First-principles data

Within RPBE, the (110) surface of CrAu4 (I4/m) (13.8 Å film) is found to have a magnetization M of 0.8 μB per atom. the Fe-Pt-Ni compound FePt2Ni4 (R-3m) was studied in PBE, where its magnetization M equals 0.9 μB per atom. the Ru-Co-Ni-Al compound RuCoNi3Al5 (Amm2) was studied in SCAN, where its magnetization M equals 0.2 μB per atom. A (001) slab of bcc Cr (film thickness 4.2 Å) was studied in vdW-DF2 (remark: doubtful), where its magnetization M equals 1.3 μB per atom. Within PBE, SnHfCdCuO6 (R3) (remark: doubtful: a missing or small moment may come from starting with too little spin, or none) is found to have a magnetization M of 0.0 μB per atom. CrGe2SeS2 (Immm) was studied in r2SCAN, where its magnetization M equals 0.7 μB per atom. dysprosium manganese silicide (DyMn2Si2) (I4/mmm) was studied in PBEsol, where its magnetization M equals 1.6 μB per atom. Experiment gives it a saturation moment per atom of 1.31 μB (ThCr2Si2 type, powder, 4.2 K, at 20 kOe, Faraday method). Heusler GaMnCo2 was studied in PBEsol, where its magnetization M equals 1.0 μB per atom. Experimentally, it has a saturation moment per atom of 1 μB (cubic Heusler). A (100) slab of Co-Ni-Cu compound CoNiCu (Imm2) (film thickness 6.1 Å) was studied in PBEsol, where its magnetization M equals 0.8 μB per atom. Within PBE, Li4SbVO6 (C2) is found to have a magnetization M of 0.2 μB per atom. Within PBEsol, the (11-20) surface of Ti4CoAlN2 (P-6m2) (4.4 Å film) is found to have a magnetization M of 0.1 μB per atom. Within PBE, the (11-20) surface of CoFe (R-3m) (6.4 Å film) is found to have a magnetization M of 2.2 μB per atom. manganese arsenide (MnAs) (Pnma) was studied in PBEsol, where its magnetization M equals 0.8 μB per atom. Experimentally, MnAs (phase not stated) has a saturation moment per atom of 1.7 μB (saturation moment at 0 K). Within PBE, a (110) slab of titanium chromium nitride (TiCrN2) (P4/mmm) (film thickness 8.3 Å) is found to have a magnetization M of 0.7 μB per atom. A two-dimensional crystal of manganese iron oxide (Mn2FeO6) (Cmce) (1L nanosheet) was studied in PBE+D3(BJ) (remark: not the ground state), where its magnetization M equals 0.9 μB per atom. D03-ordered CoFe3 was studied in WC, where its magnetization M equals 2.3 μB per atom. Experimentally, CoFe3 (phase not stated) has a saturation moment per atom of 2.5 μB (approximate peak value of Fe-Co alloys near this composition). Within MS2, fcc Co is found to have a magnetization M of 1.7 μB per atom. In the lab, Co (Fm-3m) shows a saturation moment per atom of 1.7 μB (fcc, bulk phase value). A (11-20) slab of Pd-Ni compound PdNi2 (P-3m1) (film thickness 3.9 Å) was studied in PBEsol, where its magnetization M equals 0.7 μB per atom. A two-dimensional crystal of CrVP2Se8 (C2) (1L nanosheet) was studied in LDA, where its magnetization M equals 0.4 μB per atom. A (100) slab of titanium silicide (TiSi) (≈10 Å thick, Si → Cu substitution at the outermost Si sites) was studied in PBE, where its magnetization M equals 0.1 μB per atom. The (100) surface of VNbO4 (Imm2) (3.9 Å film) was studied in PBEsol, where its magnetization M equals 0.3 μB per atom. Within optB88-vdW, HfTiVN3 (Imm2) is found to have a magnetization M of 0.2 μB per atom. Within LDA, ZnCdNi4O8 (F-43m) is found to have a magnetization M of 0.3 μB per atom. Within r2SCAN, the Co-Cu-Al compound CoCuAl (F-43m) is found to have a magnetization M of 0.5 μB per atom. A (11-20) slab of Co-Ag compound CoAg (R-3m) (film thickness 4.0 Å) was studied in PBE, where its magnetization M equals 0.9 μB per atom. The (010) surface of RhCo (Amm2) (7.4 Å film) was studied in PBEsol, where its magnetization M equals 1.2 μB per atom. A (311) slab of Pd (≈10 Å thick, Pd → Co substitution at the outermost Pd sites) was studied in PBE, where its magnetization M equals 0.7 μB per atom. Within PBEsol, the Ta-Co-Al-Ag compound Ta2Co4AlAg (Cmmm) is found to have a magnetization M of 0.0 μB per atom. The (110) surface of MoRu (Pm-3m) (6.6 Å film) was studied in PBEsol (remark: doubtful), where its magnetization M equals 0.1 μB per atom. A (10-10) slab of Mn-Bi compound MnBi (P63/mmc) (film thickness 11.2 Å) was studied in PBE, where its magnetization M equals 1.8 μB per atom. L10 FeNi was studied in PBEsol, where its magnetization M equals 1.6 μB per atom. In experiments on Fe0.5Ni0.5 (alloy, Fm-3m), the saturation moment per atom is 1.65 μB (magnetisation). Within LDA, a (110) slab of Fe-Al compound FeAl (Pm-3m) (film thickness 10.2 Å) is found to have a magnetization M of 0.6 μB per atom.